[r2SCAN] Pd8Si in Pbcm: volume = 15 Å3/atom
[r2SCAN+rVV10] La2AlSe5 in Pm, no spin: volume = 26 Å3/atom
[r2SCAN] B4Co3MnNi4 in P-3m1: volume = 9 Å3/atom
[r2SCAN] Ba2SrFeN3 in P-1: volume = 21 Å3/atom
[r2SCAN] In2NbO3 in P2_1: volume = 17 Å3/atom
[r2SCAN] SrV3Si2 in P4/mmm: volume = 17 Å3/atom
[r2SCAN] GeO5Zn3 in P-1: volume = 13 Å3/atom
[r2SCAN] AuFe in P4/mmm: volume = 15 Å3/atom
[r2SCAN] In2Si2Sn3 in I4/mmm: volume = 25 Å3/atom
[r2SCAN] CoFe3Si4 in R3: volume = 11 Å3/atom
[r2SCAN] B4MnNb2SiV5 in Imm2: volume = 11 Å3/atom
[r2SCAN] FeAl3Si2 in Pbcn: volume = 14 Å3/atom
[r2SCAN+rVV10] CuO4Ru in Cmmm: volume = 10 Å3/atom
[r2SCAN] BaTiO in I4/mmm: volume = 20 Å3/atom
[r2SCAN] AlGe in Cmcm: volume = 20 Å3/atom
[r2SCAN] Lu2RuO6 in C2/c: volume = 12 Å3/atom
[r2SCAN] CaCuVOF6 in Ima2: volume = 14 Å3/atom
[r2SCAN+rVV10] Zn6Mn2As2Te5 in P42/nmc: volume = 25 Å3/atom
[r2SCAN+rVV10] AuVSe3 in Pm: volume = 24 Å3/atom
[r2SCAN] LiSr4CuNi2N4 in Cmmm: volume = 17 Å3/atom
[r2SCAN] CoNi2Cu in Fm-3m: volume = 11 Å3/atom
[r2SCAN+rVV10] hexagonal zinc telluride in P6_3mc: volume = 28 Å3/atom [experimental value: volume 27.59 Å³/atom (diffraction)]
[r2SCAN+rVV10] GeO7Ru2 in P-1: volume = 10 Å3/atom
[r2SCAN] SnZn2Zr2 in Immm: volume = 19 Å3/atom
[r2SCAN+rVV10] AuGaS4Ti in P-1: volume = 23 Å3/atom
[r2SCAN+rVV10] Sc3Se5 in C2: volume = 24 Å3/atom
[r2SCAN+rVV10] Al3GaO6 in I4_1/amd: volume = 9 Å3/atom
[r2SCAN] Cs2HgO6Te2 in C2/m: volume = 21 Å3/atom
[r2SCAN+rVV10] rhombohedral Sb2Te3 in R-3m: volume = 33 Å3/atom [experimental value: volume 31.97 Å³/atom (302 K, diffraction)]
[r2SCAN] BaCaO5Pd2 in P2_12_12: volume = 15 Å3/atom
[r2SCAN+rVV10] Nb2O7Si in P4/mbm: volume = 12 Å3/atom
[r2SCAN] Cr5Te8 in P-3m1: volume = 26 Å3/atom